HSE06 run on barium tantalum oxynitride (BaTaO2N) [Ima2] finished: calculated least direct gap = 2.26 eV, calculated band gap with spin-orbit coupling = 2.20 eV; vs expt.: BaTaO2N (cubic perovskite, Pm-3m): band gap = 1.8 eV (powder, diffuse reflectance)
r2SCAN run on Li4BN2(N3) [P4/mmm] finished: volume = 12.3 Å³/atom
r2SCAN run on Pb2GeF8 [C2/m] finished: density = 6.18 g/cm³, energy above competing phases = 9 meV/atom, cohesive energy = 4.12 eV/atom
r2SCAN run on LaNi2Si2 [I4/mmm] finished: phonon-limited resistivity at 300 K along the best direction = 19.12 μΩ cm, ratio of the highest to the lowest resistivity by direction = 1.72, phonon-limited resistivity at 77 K by Ziman's formula in r2SCAN = 4.40 μΩ cm, rise of the phonon-limited resistivity with temperature at 300 K in r2SCAN = 0.363 % per K, Drude lifetime of the electrons at 300 K in r2SCAN = 8.6 fs, plasma energy in r2SCAN = 4.64 eV
r2SCAN run on CdZrTeO6 [P312] finished: bulk modulus = 120 GPa
HSE06 run on CsSrAs [P4/nmm] finished: calculated least direct gap = 1.79 eV, density = 3.92 g/cm³, energy above competing phases = -79 meV/atom
rev-vdW-DF2 run on In(NO2)Cl2 [C2/c] finished: net magnetic moment = 0.00 μB/atom
r2SCAN run on VMoS3 [P21/m] finished: density = 4.81 g/cm³, cohesive energy = 4.88 eV/atom, states at Fermi level = 0.276 per eV per atom